With r2SCAN, we obtain for CaY₅Ag₆ (Cmmm) a cell volume per atom of 23.9 Å³ per atom.
Calculations on AcSnF₇ (P2₁) with r2SCAN yield a cell volume per atom of 17.8 Å³ per atom.
With r2SCAN+rVV10, we obtain for TlNpGeSe₃ (P2₁/m) a cell volume per atom of 29.1 Å³ per atom.
With r2SCAN, we obtain for UPu2S4 (Pbam) a cell volume per atom of 24.6 Å³ per atom.
With r2SCAN+rVV10, we obtain for Na₂TlPuBr₈ (P2/m) a cell volume per atom of 31.7 Å³ per atom.
Calculations on Cu₃Cr₂O₈ (P1̄) with r2SCAN+U yield a cell volume per atom of 11.7 Å³ per atom.
With r2SCAN+rVV10, we obtain for SrMgSnBr₆ (P4₂nm) a cell volume per atom of 33.2 Å³ per atom.
With r2SCAN, we obtain for Tb₅Tl₃ (I4/mcm) a cell volume per atom of 29.1 Å³ per atom. In experiments on Tb5Tl3 (P63/mcm), the volume is 28.78 Å³/atom (diffraction).
With r2SCAN+U, we obtain for K₃MnO₄ (potassium hypomanganate) (P2₁3) a cell volume per atom of 17.3 Å³ per atom.
With r2SCAN, we obtain for CaAu₃Sb₂ (Immm) a cell volume per atom of 23.0 Å³ per atom.
Calculations on Rb₆Pd₃Br₄Cl₈ (Amm2) with r2SCAN+rVV10 yield a cell volume per atom of 32.6 Å³ per atom.
Calculations on MnIr4Al3 (Pmmm) with r2SCAN yield a cell volume per atom of 13.6 Å³ per atom.